| Compound | Symmetry | System | Theory | Remark | Result | measured |
|---|---|---|---|---|---|---|
| CaMnZn2(100) surface | P4/nmm | 8.1 Å film | DFT (LDA) | doubtful: it includes the strain energy of another functional's geometry | surface energy 0.3 J m⁻² | - |
| Cs2O | R-3m | neutral Cs vacancy, 36-atom cell, O-rich | DFT-PBE | - | formation enthalpy 0.3 eV | - |
| Ga2AlBAs4(11-20) surface | P3m1 | 9.6 Å film | DFT-r2SCAN | - | electron affinity (EA) 4.1 eV | - |
| natisite-type lithium titanium silicate | - | - | revTPSS | - | electron band mass 1.99 m_e | - |
| AlN (aluminum nitride) | Fm-3m | (001) slab, 10.1 Å film | DFT (LDA) | - | electron affinity (EA) 1.4 eV | AlN (wurtzite, P63mc): electron affinity = 1.9 eV (298 K) |
| Sb2Se3 (antimony triselenide) | - | I atom occupying a Se lattice site (I(Se)) (site 1 of 3) in a sheet, 8.33% I | DFT-HSE06 | doubtful | calculated largest eigenvalue gap in the neighborhood of the Fermi level 0.793 eV | - |
| CuPt-ordered Ga2PAs | R3m | - | PBE0@PBE | - | calculated band gap 2.5 eV | Ga2PAs (alloy, F-43m): band gap = 2.0 eV (300 K) |
| In5P4As(100) surface | I-4m2 | 8.5 Å film | MACE-MPA-0 (machine-learned potential) | - | surface energy 0.5 J m⁻² | - |
| Si2GeO6 | C2 | - | DFT-PBEsol | doubtful | m_h* (harmonic average over directions) 3.373 m_e | - |
| Y2CoAgBi2(11-20) surface | R3m | 4.6 Å film | PET-OMat-S (machine-learned potential) | - | surface energy 0.8 J m⁻² | - |
| TiIrO4 | Cmmm | - | MACE-MPA-0 (machine-learned potential) | - | bulk modulus B 207 GPa | - |
| CuAg3I4 | P-43m | - | GFN1-xTB (tight binding) | - | m_h* (harmonic average over directions) 0.709 m_e; G_VRH 10.81 GPa; Hill-averaged Young's modulus 30.03 GPa; max. Γ phonon freq. (computed cell) 172.4 cm⁻¹; formation energy referenced to the F-43m phases of CuI and AgI -8.194 meV per atom | - |
| BN (boron nitride) | P-6m2 | neutral N self-interstitial (N(i)), 48-atom cell, B-rich | rev-vdW-DF2 | - | formation enthalpy 7.7 eV | - |
| Ba3Si4 | P42/mnm | La substituting for Ba (site 2 of 3), 1 in 12 | MACE-MPA-0 (machine-learned potential) | - | substitution energy E_sub -0.4 eV | - |
| Cu2SnS3 (dicopper tin trisulfide) | Cc | (010) slab, 11.3 Å film | DFT-PBE | doubtful: the gap is so narrow that the bands may be crossed or inverted | calculated band gap 0.1 eV | - |
| SrCaSi(001) surface | Pnma | 9.1 Å film | r2SCAN+D4+SOC | doubtful: it includes the strain energy of another functional's geometry | surface energy 0.7 J m⁻² | - |
| FeSi-type OsSi | P213 | (001) surface, 9.6 Å film | DFT-PBEsol | - | WF 5.0 eV | - |
| Fe2PtPd(110) surface | Pmmm | 4.3 Å film | DFT-PBEsol | - | magnetic moment 1.7 μB per atom | - |
| α-cristobalite germania | - | Ga atom occupying a Ge lattice site (Ga(Ge)), 12.5% Ga | PBE+D3 | - | calculated largest eigenvalue gap in the neighborhood of the Fermi level 3.211 eV; calculated occupied-unoccupied gap 0.000 eV | undoped GeO2 (rutile, P42/mnm): band gap = 4.6 eV (single crystal, spectroscopic ellipsometry) |
| AlGaN2 | Pca21 | (100) surface, 13.7 Å film | PW91 | - | calculated minimum direct band gap 2.250 eV | - |
| Ga2Al2PNSb2 | P2 | - | MACE-MPA-0 (machine-learned potential) | - | Θ_D (elastic) 243.4 K | - |
| La2AuZn(110) surface | P4/mmm | 8.0 Å film | DFT-PBE | - | avg. NN distance r_NN 3.180 angstrom; film thickness measured between the outermost atomic centers 5.273 angstrom; smallest interatomic separation 3.089 angstrom | - |
| AlInN2 | P-4m2 | - | DFT (LDA) | - | calculated band gap 1.2 eV | Al0.5In0.5N (alloy, wurtzite, P63mc): optical gap = 2.56 eV (film, sputtered on sapphire, degenerate n-type 10^20-10^21 cm-3, Burstein-Moss shifted) |
| MoSSe | P-3m1 | atomically thin sheet, 2 layers | PBE+D3(BJ) | - | avg. NN distance r_NN 2.446 angstrom; z_max − z_min of the atomic positions 9.350 angstrom; average layer-to-layer distance 6.049 angstrom | - |